Simulation summary

hcp Co in P63/mmc by MEAM (force field) → elastic constant C44 68.78 GPa [observed: C44 75 GPa (single crystal, ultrasound)]
Na4TiP2O9 in Cmme, -1% uniaxial strain along [001] by PET-OMAD-S (machine-learned potential) (remark: without LO-TO splitting) → highest zone-center phonon frequency 1152 cm⁻¹